When monoclinic ordered Sr0.5Ca0.5O2 (C2, No. 5) is calculated with LDA, the GH is 42.45 GPa, the Hill-averaged Young's modulus is 111.3 GPa, the Poisson's ratio (Voigt–Reuss–Hill average) is 0.311, the vL (polycrystal) is 6.197 km/s and the transverse sound velocity vt of the polycrystalline aggregate is 3.243 km/s.

We ran revM06 on orthorhombic GaAl2N3 (Imm2, No. 44) (at p = 12 GPa) and found that its calculated Eg is 6.38 eV. Experiment gives GaAl2N3 (alloy, P63mc) a band gap of 4.87 eV (film, optical transmittance and reflectance).

We ran TM on MnIrTe (F-43m) and found that its cell volume per atom is 18.8 A^3/atom.

When BaCdH2O2At2 (Cm) is calculated with HSE06, the lowest zone-center optical phonon frequency (negative if imaginary) is 27.97 1/cm.